monoclinic K$_{2}$FeAu(CN)$_{4}$ [P2/m] was studied in r²SCAN, where its energy of formation equals 0.01 eV per atom. monoclinic Cr$_{2}$GeO$_{5}$ [C2/c] was studied in r2SCAN+U, where its density equals 5.41 g/cm³ and its energy above competing phases equals 48 meV/atom. spinel Dy$_{2}$CdS$_{4}$ was studied in r2SCAN+rVV10, where its volume equals 25.0 Å³ per atom. Within PBE, rhombohedral MgSn(BO$_{3}$)$_{2}$ [R-3] is found to have a density of 4.35 g/cm³ and a cohesive energy of 5.87 eV/atom. LuMgNiAl3 [Cmcm] was studied in PBE, where its net moment equals 0.00 μB per atom. Within r²SCAN, CsCl-type YZn (element: H) is found to have a calculated band gap once filled with H of 0.00 eV. Within r²SCAN, LaAu2Sb [R-3m] (no spin) is found to have a volume of 24.4 Å³ per atom. KZn₂Sb₂ [I4/mmm, no. 139] was studied in linear response in PBEsol, where its electron-phonon coupling λ equals 0.44. tetragonal Li$_{4}$UO$_{5}$ [I4/m] was studied in r²SCAN, where its density equals 5.78 g/cm³, its energy above competing phases equals -21 meV/atom and its cohesive energy equals 5.31 eV/atom. Within r2SCAN+rVV10, trigonal copper aluminum sulfide [P3m1] is found to have a volume of 16.3 Å³ per atom. In experiments on CuAlS2 (I-42d), the volume is 18.57 Å³/atom (diffraction). cubic ZrTiF$_{6}$ [Fm-3m] was studied in r²SCAN, where its energy of formation equals -3.71 eV per atom. cubic NaTl$_{2}$InF$_{6}$ [Fm-3m] was studied in DD-RSH-CAM with spin-orbit coupling, where its calculated excess of the least direct gap over the band gap by DD-RSH-CAM equals 0.00 eV.